Q: What does PBE give for Rb4VS4 in P-43m (+2% biaxial strain in the (110) plane)?
A: The density ρ is 2.799 g/cm³, the mean NN distance is 2.733 Å, the minimum first-shell distance around V is 2.251 Å, the longest V bond length in the first coordination shell is 2.251 Å and the ε_zz (z normal to the (110) plane) is -1.524 %.

Task: estimate the PBEsol result for Sr2ZrSnO6 in I4/m (-2.4% biaxial strain in the (100) plane, other dimensions held) (remark: doubtful).
Answer: elastic strain energy 21.12 meV/atom

Task: estimate the r2SCAN result for TaNb3S8 in P2/m.
Answer: density of states within about 0.4 eV of the Fermi energy 0.459 states/eV per atom

Task: estimate the LDA result for TiGeSi2O8 in Immm.
Answer: hole effective mass (harmonic mean over directions) 1.466 m_0

Q: What does r2SCAN give for TaNb2VO10 in Pm (+2% uniaxial strain along [010])?
A: The longest V bond length in the first coordination shell is 2.005 Å and the average lateral strain is -0.572 %.

Task: estimate the PBE result for GaIn2BN4 in Cm (at 6 GPa).
Answer: m_e* 0.11 m_0

Task: estimate the PET-OMAD-S (machine-learned potential) result for In4AlAsSb4 in R3m.
Answer: lowest optical-branch frequency at the BZ center (negative for an imaginary mode) 28.05 1/cm

Task: estimate the WC result for VMoN2 in P-3m1 (+3% biaxial strain in the (0001) plane).
Answer: V/N 10 Å³ per atom

Task: estimate the PBEsol result for Au2InAs in Pmn2_1.
Answer: density of states within about 0.2 eV of the Fermi energy 0.351 states/eV per atom

Task: estimate the PBE result for Cd6HgTe7 in R3m.
Answer: V/N 36 Å³ per atom

Task: estimate the PBEsol0 result for FeScO3 in R32.
Answer: theoretical energy gap 4.8 eV

Task: estimate the r2SCAN result for VNbO4 in Cmmm.
Answer: magnetization M 0.3 μB/atom

Q: What does r2SCAN+D3(BJ) give for SnSSe in Cm (+1% biaxial strain in the (001) plane)?
A: The V/N is 25 Å³ per atom.

Q: What does PBEsol give for Pb4S2SeTe in P3m1?
A: The V/N is 36 Å³ per atom.

Q: What does PBEsol give for W2S3Se in P3m1 (-0.5% biaxial strain in the (0001) plane)?
A: The theoretical energy gap is 0.8 eV.

Task: estimate the PBEsol result for MgZn2CdO4 in Pm.
Answer: V/N 13 Å³ per atom

Task: estimate the PBE result for CoNiO2 in P2/m (-3% biaxial strain in the (010) plane).
Answer: magnetization M 0.0 μB/atom

Task: estimate the r2SCAN result for Tl2PbSnF6 in P4/mmm.
Answer: hole effective mass (harmonic mean over directions) 0.281 m_0

Measurements on unstrained FeB (Pnma) find a volume of 8.23 Å³/atom (300 K, diffraction).
Q: What does MACE-MPA-0 (machine-learned potential) give for FeB in Pnma (+2.4% uniaxial strain along [010])?
A: The V/N is 8 Å³ per atom.

Q: What does PET-OMat-S (machine-learned potential) give for Fe2Co3Ni3 in P4mm (-1.5% uniaxial strain along [110])?
A: The elastic strain energy is 1.988 meV/atom and the longitudinal stress in uniaxial tension (+) or compression (−) is -3.983 GPa.

Q: What does HSE06 give for CaLa3As3S in P-6m2?
A: The theoretical E_g (direct) is 1.354 eV.

Q: What does HSE06@PBE give for GaAl2B3N6 in Cm (+3% uniaxial strain along [100])?
A: The theoretical energy gap is 5.3 eV.

Task: estimate the LDA result for PbBe2Ge2 in P4/nmm.
Answer: V/N 16 Å³ per atom

As measured, unstrained Co (P63/mmc) has an ordered moment of 1.72 μB (for Co, 0 K, neutron diffraction).
Task: estimate the PBE result for hcp Co in P6_3/mmc (+1% biaxial strain in the (0001) plane).
Answer: density of states within about 0.2 eV of the Fermi energy 0.837 states/eV per atom, spin polarization ratio near the Fermi energy -61.88 % and largest atomic spin magnetic moment 1.668 μB